As measured, PdTe2 (P-3m1) has a volume of 23.90 Å³/atom (113 K, diffraction). optB88-vdW gives PdTe2 (P-3m1) a cell volume per atom of 25.9 Å³/atom.
PBEsol gives Mn2Fe2PdNi11 (Amm2) (+2% biaxial strain in the (100) plane) a cell volume per atom of 11.2 Å³/atom.
In experiments on TiN (Fm-3m), the volume is 9.49 Å³/atom (diffraction). MEAM (force field) predicts that B3 TiN has a cell volume per atom of 9.0 Å³/atom.
PW91 predicts that Mg5Zn3S8 (R3m) has a cell volume per atom of 17.8 Å³/atom.
PBE+D3(BJ) gives Ga2TeSe (P3m1) (+0.8% biaxial strain in the (0001) plane) a cell volume per atom of 27.4 Å³/atom.
In the lab, unstrained Li2BeSiO4 (Pc) shows a volume of 8.88 Å³/atom (diffraction). CHGNet 0.3.0+D3(BJ) (machine-learned potential) gives beta-Li2BeSiO4 (+0.75% uniaxial strain along [010]) a cell volume per atom of 8.8 Å³/atom.
In the lab, YAsO4 (I41/amd) shows a volume of 12.40 Å³/atom (diffraction). r²SCAN predicts that zircon-type YAsO4 has a cell volume per atom of 13.2 Å³/atom.
Experimentally, TaSe2 (P63/mmc) has a volume of 21.58 Å³/atom (diffraction). PBE+D3(BJ) predicts that 1T-TaSe2 has a cell volume per atom of 21.0 Å³/atom.
When AuTe2I (Pmma) is measured, the volume is 30.24 Å³/atom (diffraction). PBEsol gives AuTe2I (Pmma) a cell volume per atom of 29.9 Å³/atom.
r²SCAN gives TiWO5 (Amm2) (-1.2% biaxial strain in the (001) plane) a cell volume per atom of 12.8 Å³/atom.
rigid-ion Morse (force field) gives SnSiO4 (P2_1/c) (+2% uniaxial strain along [100]) a cell volume per atom of 10.2 Å³/atom.
GFN1-xTB (tight binding) predicts that Ga4NP2As (R3m) has a cell volume per atom of 20.5 Å³/atom.